DFT results

compound; symmetry; case; theory; remark; result; observed
La-Ir-Al compound LaIrAl₂; Cmcm; (001) slab, 11.0 Å film; OFR2; -; density of states within about 0.2 eV of the Fermi level 0.613 states/eV per atom; -
ErTiSi (erbium titanium silicide); P4/nmm; -; DFT (r2SCAN); -; "density of states within about 0.2 eV of the Fermi level 2.041 states/eV per atom; spin polarisation near the Fermi level -79.76 %; largest spin moment on one atom 2.675 μB"; ordered moment = 8.4 μB (for Er, 2 K, neutron powder diffraction)
HfZr₂TiN₄ (hafnium zirconium titanium nitride); P6̄m2; -; r²SCAN+SOC; -; density of states within about 0.2 eV of the Fermi level 0.285 states/eV per atom; -
ZrCoGe (zirconium cobalt germanide); Pnma; (010) slab, 7.8 Å film; HSEsol; -; density of states within about 0.2 eV of the Fermi level 0.507 states/eV per atom; -
V₂NAs; P6₃/mmc; -; DFT (LDA); -; density of states within about 0.2 eV of the Fermi level 0.786 states/eV per atom; -
Ru-Ir-Cu-Al compound RuIr₂Cu₂Al₄; I4̄m2; (100) slab, 8.1 Å film; DFT (r2SCAN); -; density of states within about 0.2 eV of the Fermi level 0.530 states/eV per atom; -
Sc₃Zr₂N₄ (scandium zirconium nitride); R3̄m; (101̄1) slab, 5.5 Å film; r²SCAN+SOC; -; density of states within about 0.2 eV of the Fermi level 0.599 states/eV per atom; -
Ti-Pt compound TiPt₄; -; (001) slab, about 14 Å thick (on the ordered crystal's own axes), with Au for the outermost Pt; DFT (LDA); -; density of states within about 0.2 eV of the Fermi level 0.795 states/eV per atom; -
Rh3Cu4; I4/mmm; (110) surface, 7.5 Å film; DFT (LDA); -; density of states within about 0.2 eV of the Fermi level 1.336 states/eV per atom; -
La3Ag4Sn2Ge2; C2/m; (110) surface, 12.9 Å film; r²SCAN+SOC; -; density of states within about 0.2 eV of the Fermi level 0.552 states/eV per atom; -
Co; -; (0001) slab, about 15 Å thick, with Cu for the outermost Co; DFT (r2SCAN); -; "density of states within about 0.2 eV of the Fermi level 0.741 states/eV per atom; largest spin moment on one atom 1.984 μB"; -
Ba2MgAu6Si; R-3m; -; HISS; doubtful; density of states within about 0.2 eV of the Fermi level 0.323 states/eV per atom; -
Mn-Fe compound MnFe₄; Fmmm; -; rMS-RPBEl; -; "density of states within about 0.2 eV of the Fermi level 0.796 states/eV per atom; spin polarisation near the Fermi level 36.73 %; largest spin moment on one atom 2.270 μB"; -
Co-Ni compound CoNi; -; (001) slab, about 8 Å thick ({10-11} on the underlying hexagonal axes); OFR2; -; "density of states within about 0.2 eV of the Fermi level 1.095 states/eV per atom; spin polarisation near the Fermi level -72.96 %; largest spin moment on one atom 1.805 μB"; -
Y-Rh-Ni-In compound Y₃Rh₂NiIn₃; P6̄2m; (101̄0) slab, 12.8 Å film; DFT (LDA); -; density of states within about 0.2 eV of the Fermi level 0.676 states/eV per atom; -
orthorhombic Mo₂C; -; (110) slab, 7.4 Å film; DFT (r2SCAN); -; density of states within about 0.2 eV of the Fermi level 0.672 states/eV per atom; -
YTiGe; I4/mmm; -; r²SCAN+rVV10; -; "density of states within about 0.2 eV of the Fermi level 0.448 states/eV per atom; spin polarisation near the Fermi level 38.03 %; largest spin moment on one atom 1.083 μB"; -
Sr-Ni-Ga compound SrNi₂Ga₂; Fddd; (010) slab, 7.8 Å film; hybrid DFT (HSE06); -; density of states within about 0.2 eV of the Fermi level 0.436 states/eV per atom; -
MnAlSi (manganese aluminum silicide); P4/nmm; (001) slab, 5.7 Å film; DFT-PBEsol; -; "density of states within about 0.2 eV of the Fermi level 0.747 states/eV per atom; spin polarisation near the Fermi level -22.56 %; largest spin moment on one atom 1.640 μB"; -
Sr-Zn-Ga compound Sr₂Zn₆Ga₃; -; (101̄0) slab, about 13 Å thick (on the ordered crystal's own axes), with Al for the outermost Ga; DFT-PBEsol; -; density of states within about 0.2 eV of the Fermi level 0.434 states/eV per atom; -
PdSnSe₂ (palladium tin selenide); -; (112̄0) slab, about 8 Å thick (on the ordered crystal's own axes), with Pb for the outermost Sn; mBEEF; -; density of states within about 0.2 eV of the Fermi level 0.610 states/eV per atom; -
Mg₆Bi₂N (magnesium bismuth nitride); Fm3̄m; (111) slab, 5.2 Å film; hybrid DFT (HSE06); -; density of states within about 0.2 eV of the Fermi level 0.326 states/eV per atom; -
TiIr2Ga; I4/mmm; (100) surface, 4.1 Å film; hybrid DFT (HSE06); -; density of states within about 0.2 eV of the Fermi level 0.250 states/eV per atom; -
Mg-In-Ga compound MgIn₂Ga; I4̄m2; (110) slab, 8.8 Å film; DFT (r2SCAN); -; density of states within about 0.2 eV of the Fermi level 0.435 states/eV per atom; -